GGA-PBE run on PdNiSi2 (P21) finished: volume = 13.1 Å³/atom
GGA-PBE run on NaCl-type strontium sulfide(110) surface, 6.4-Å-thick slab finished: calculated band gap = 1.35 eV; vs measured: bulk SrS (Fm-3m): band gap 4.1 eV
DFT-LDA run on GeSSe (P3m1) finished: volume = 20.1 Å³/atom
GGA-PBE run on W2Mo2S5Se3 (Cm, no. 8), chromium atom occupying a molybdenum lattice site (next to 5 S and 1 Se), 1 of 4 replaced (remark: doubtful: it includes the strain energy of another functional's geometry) finished: substitution energy = 0.90 eV
PBE+D3(BJ) run on In8Te2Se3S3 (P3m1, no. 156) finished: lattice constant a = 4.050 Å, lattice constant c = 33.00 Å
HSE06@PBE run on thortveitite-type magnesium pyroarsenate finished: calculated band gap = 5.32 eV
rev-vdW-DF2 run on SnGe4STe4 (Cm), Se substituting for Te (site 2 of 4), 1 in 12 finished: substitution energy = -0.24 eV
SevenNet-0 (machine-learned potential) run on HfScB4 (Immm, no. 71) finished: energy of formation = -0.95 eV/atom